First-principles data

compound; symmetry; case; theory; remark; result; experiment
aluminum gallium phosphide (AlGa₃P₄); I4̄2m, no. 121; -; PET-OMat-S (machine-learned potential); -; "direction-averaged lattice contribution to the thermal conductivity at 300 K 45.52 W/(m K); lattice thermal conductivity perpendicular to the c axis at 300 K 46.81 W/(m K); lattice thermal conductivity κL along c at 300 K 42.95 W/(m K); mean κ_lat of the monoisotopic crystal at T = 300 K 46.64 W/(m K)"; -
Li8PtO6; R-3; -; PET-MAD-S 1.6 (machine-learned potential); -; "direction-averaged lattice contribution to the thermal conductivity at 300 K 4.471 W/(m K); lattice thermal conductivity perpendicular to the c axis at 300 K 4.170 W/(m K); lattice thermal conductivity κL along c at 300 K 5.072 W/(m K); mean κ_lat of the monoisotopic crystal at T = 300 K 4.489 W/(m K)"; -
La₂O₂Se; P3̄m1, no. 164; -; PET-MAD-S 1.6 (machine-learned potential); -; "direction-averaged lattice contribution to the thermal conductivity at 300 K 8.187 W/(m K); lattice thermal conductivity perpendicular to the c axis at 300 K 8.541 W/(m K); lattice thermal conductivity κL along c at 300 K 7.480 W/(m K); mean κ_lat of the monoisotopic crystal at T = 300 K 8.338 W/(m K)"; -
zincblende ZnSe; F4̄3m, no. 216; -; GGA-PBEsol; -; "direction-averaged lattice contribution to the thermal conductivity at 300 K 19.48 W/(m K); mean κ_lat of the monoisotopic crystal at T = 300 K 20.52 W/(m K)"; thermal conductivity = 19 W/(m K) (sphalerite)
zincblende CdTe; F4̄3m, no. 216; +0.5% isotropic strain within the (001) plane; PET-OMat-S (machine-learned potential); -; "direction-averaged lattice contribution to the thermal conductivity at 300 K 5.870 W/(m K); lattice thermal conductivity perpendicular to the c axis at 300 K 5.886 W/(m K); lattice thermal conductivity κL along c at 300 K 5.836 W/(m K); mean κ_lat of the monoisotopic crystal at T = 300 K 5.973 W/(m K)"; "unstrained CdTe (F-43m): thermal conductivity = 6.2 W/(m K); unstrained CdTe (zincblende, F-43m): thermal conductivity = 0.0628 W/(cm K) (approximate)"
cadmium chloride (CdCl₂); R3̄m, no. 166; -; PET-MAD-S 1.6+D3(BJ) (machine-learned potential); -; "direction-averaged lattice contribution to the thermal conductivity at 300 K 2.641 W/(m K); lattice thermal conductivity perpendicular to the c axis at 300 K 3.425 W/(m K); lattice thermal conductivity κL along c at 300 K 1.075 W/(m K); mean κ_lat of the monoisotopic crystal at T = 300 K 2.663 W/(m K)"; -
sulvanite Cu₃NbSe₄; P4̄3m, no. 215; -; PET-OMAD-S (machine-learned potential); -; "direction-averaged lattice contribution to the thermal conductivity at 300 K 5.163 W/(m K); mean κ_lat of the monoisotopic crystal at T = 300 K 5.232 W/(m K)"; -
K2NiF4-type Sr₂TiO₄; -; uniaxial strain ∥ [001]: -0.5%; PET-MAD-S 1.6 (machine-learned potential); -; "direction-averaged lattice contribution to the thermal conductivity at 300 K 5.952 W/(m K); lattice thermal conductivity perpendicular to the c axis at 300 K 6.726 W/(m K); lattice thermal conductivity κL along c at 300 K 4.402 W/(m K); mean κ_lat of the monoisotopic crystal at T = 300 K 5.971 W/(m K)"; Sr2TiO4 (I4/mmm): thermal conductivity = 2.9 W/(m K) (film, 200 nm, along c, 295 K, time-domain thermoreflectance)
2H-ZnS; -; uniaxial strain ∥ [0001]: -2%; PET-OMat-S (machine-learned potential); -; "direction-averaged lattice contribution to the thermal conductivity at 300 K 32.84 W/(m K); lattice thermal conductivity perpendicular to the c axis at 300 K 33.21 W/(m K); lattice thermal conductivity κL along c at 300 K 32.10 W/(m K); mean κ_lat of the monoisotopic crystal at T = 300 K 36.17 W/(m K)"; "unstrained ZnS (phase not stated): thermal conductivity = 0.27 W/(cm K) (300 K, pulse method), thermal conductivity = 27 W/(m K) (polycrystal, CVD, multispectral grade); unstrained ZnS (wurtzite, P63mc): thermal conductivity = 27 W/(m K) (in the basal plane)"
delafossite CuAlO2; R-3m; -; PET-OMat-S (machine-learned potential); -; "direction-averaged lattice contribution to the thermal conductivity at 300 K 47.79 W/(m K); lattice thermal conductivity perpendicular to the c axis at 300 K 41.15 W/(m K); lattice thermal conductivity κL along c at 300 K 61.09 W/(m K); mean κ_lat of the monoisotopic crystal at T = 300 K 48.41 W/(m K)"; thermal conductivity = 3.5 W/(m K) (delafossite, 298 K, bulk material), thermal conductivity = 3.5 W/(m K) (delafossite, 298 K)
SiC; P3m1, no. 156; uniaxial strain ∥ [11̄00]: +2%; PET-OMAD-S (machine-learned potential); -; "direction-averaged lattice contribution to the thermal conductivity at 300 K 273.5 W/(m K); lattice thermal conductivity perpendicular to the c axis at 300 K 310.9 W/(m K); lattice thermal conductivity κL along c at 300 K 198.9 W/(m K); mean κ_lat of the monoisotopic crystal at T = 300 K 304.4 W/(m K)"; "unstrained SiC (4H, P63mc): thermal conductivity = 345 W/(m K) (single crystal, along c, 300 K, semi-insulating); unstrained SiC (6H, P63mc): thermal conductivity = 4.9 W/(cm K) (300 K); unstrained SiC (hexagonal α, P63mc): thermal conductivity = 490 W/(m K) (single crystal, in the basal plane, 298 K)"
mercury aluminum sulfide (HgAl₂S₄); I4̄, no. 82; -; PET-OMat-S (machine-learned potential); -; "direction-averaged lattice contribution to the thermal conductivity at 300 K 2.411 W/(m K); lattice thermal conductivity perpendicular to the c axis at 300 K 2.308 W/(m K); lattice thermal conductivity κL along c at 300 K 2.618 W/(m K); mean κ_lat of the monoisotopic crystal at T = 300 K 2.422 W/(m K)"; -
wurtzite ZnO; P6₃mc, no. 186; +0.8% isotropic strain within the (0001) plane; PET-MAD-S 1.6 (machine-learned potential); -; "direction-averaged lattice contribution to the thermal conductivity at 300 K 53.93 W/(m K); lattice thermal conductivity perpendicular to the c axis at 300 K 50.32 W/(m K); lattice thermal conductivity κL along c at 300 K 61.15 W/(m K); mean κ_lat of the monoisotopic crystal at T = 300 K 60.20 W/(m K)"; "unstrained ZnO (P63mc): thermal conductivity = 54 W/(m K) (single crystal, along c, 300 K); unstrained ZnO (hexagonal, P63mc): thermal conductivity = 54 W/(m K) (300 K, mean over crystal axes); unstrained ZnO (wurtzite, P63mc): thermal conductivity = 60 W/(m K) (in the basal plane)"
fluorite CdF₂; -; -; GGA-PBEsol; doubtful; "direction-averaged lattice contribution to the thermal conductivity at 300 K 3.728 W/(m K); mean κ_lat of the monoisotopic crystal at T = 300 K 3.736 W/(m K)"; thermal conductivity = 4.4 W/(m K) (300 K, steady-state longitudinal heat flow)
zinc-blende CdS; F-43m; -; GGA-PBEsol; doubtful; direction-averaged lattice contribution to the thermal conductivity at 300 K 15.64 W/(m K); CdS (P63mc): thermal conductivity = 16 W/(m K) (300 K)
indium aluminum nitride (In₂AlN₃); P3̄m1, no. 164; +4.5% [0001]/[112̄0] shear strain; PET-OMAD-S+D3(BJ) (machine-learned potential); -; "direction-averaged lattice contribution to the thermal conductivity at 300 K 8.874 W/(m K); lattice thermal conductivity perpendicular to the c axis at 300 K 9.121 W/(m K); lattice thermal conductivity κL along c at 300 K 8.382 W/(m K); mean κ_lat of the monoisotopic crystal at T = 300 K 8.881 W/(m K)"; -
Nowotny–Juza LiMgAs; -; -; PET-OMat-S (machine-learned potential); -; "direction-averaged lattice contribution to the thermal conductivity at 300 K 8.686 W/(m K); mean κ_lat of the monoisotopic crystal at T = 300 K 8.849 W/(m K)"; -
gallium aluminum phosphide (GaAlP₂); P3m1, no. 156; under 4 GPa; PET-OMAD-S+D3(BJ) (machine-learned potential); -; "direction-averaged lattice contribution to the thermal conductivity at 300 K 43.70 W/(m K); lattice thermal conductivity perpendicular to the c axis at 300 K 47.13 W/(m K); lattice thermal conductivity κL along c at 300 K 36.85 W/(m K); mean κ_lat of the monoisotopic crystal at T = 300 K 44.86 W/(m K)"; -
zinc-blende AlP; F-43m; +3% biaxial strain in the (001) plane; PET-OMAD-S (machine-learned potential); -; "direction-averaged lattice contribution to the thermal conductivity at 300 K 78.69 W/(m K); lattice thermal conductivity perpendicular to the c axis at 300 K 81.19 W/(m K); lattice thermal conductivity κL along c at 300 K 73.70 W/(m K); mean κ_lat of the monoisotopic crystal at T = 300 K 78.69 W/(m K)"; "unstrained AlP (F-43m): thermal conductivity = 0.9 W/(cm K) (300 K); unstrained AlP (zincblende, F-43m): thermal conductivity = 90 W/(m K) (298 K)"
Al₂AsP; P4̄m2, no. 115; -; GGA-PBEsol; -; "direction-averaged lattice contribution to the thermal conductivity at 300 K 50.31 W/(m K); lattice thermal conductivity perpendicular to the c axis at 300 K 53.60 W/(m K); mean κ_lat of the monoisotopic crystal at T = 300 K 50.31 W/(m K)"; -
cubic Li₂S; -; -; PET-OMAD-S (machine-learned potential); -; "direction-averaged lattice contribution to the thermal conductivity at 300 K 11.71 W/(m K); mean κ_lat of the monoisotopic crystal at T = 300 K 12.16 W/(m K)"; -
anatase-type SnO₂; I4₁/amd, no. 141; -; PET-OMAD-S (machine-learned potential); -; "direction-averaged lattice contribution to the thermal conductivity at 300 K 19.30 W/(m K); lattice thermal conductivity perpendicular to the c axis at 300 K 19.44 W/(m K); lattice thermal conductivity κL along c at 300 K 19.01 W/(m K); mean κ_lat of the monoisotopic crystal at T = 300 K 19.76 W/(m K)"; "SnO2 (P42/mnm): thermal conductivity = 0.311 W/(cm K) (ceramic, 315 K, 98 wt% SnO2, bulk density 6.5 g/cm3); SnO2 (rutile, P42/mnm): thermal conductivity = 55 W/(m K) (in the basal plane); SnO2 (tetragonal, P42/mnm): thermal conductivity = 51.4 W/(m K) (single crystal, along c, 298 K, laser flash)"
zincblende GaP; -; -0.75% isotropic strain within the (001) plane; GGA-PBEsol; -; "direction-averaged lattice contribution to the thermal conductivity at 300 K 110.3 W/(m K); lattice thermal conductivity perpendicular to the c axis at 300 K 109.4 W/(m K); lattice thermal conductivity κL along c at 300 K 112.2 W/(m K); mean κ_lat of the monoisotopic crystal at T = 300 K 123.8 W/(m K)"; "GaP (F-43m): thermal conductivity = 0.77 W/(cm K) (300 K, n-type); unstrained GaP (F-43m): thermal conductivity = 75.2 W/(m K) (300 K), thermal conductivity = 110 W/(m K) (300 K)"
rubidium bismuth sulfide (RbBiS₂); R3̄m, no. 166; -; PET-OMAD-S (machine-learned potential); -; "direction-averaged lattice contribution to the thermal conductivity at 300 K 1.853 W/(m K); lattice thermal conductivity perpendicular to the c axis at 300 K 2.083 W/(m K); lattice thermal conductivity κL along c at 300 K 1.391 W/(m K); mean κ_lat of the monoisotopic crystal at T = 300 K 1.856 W/(m K)"; -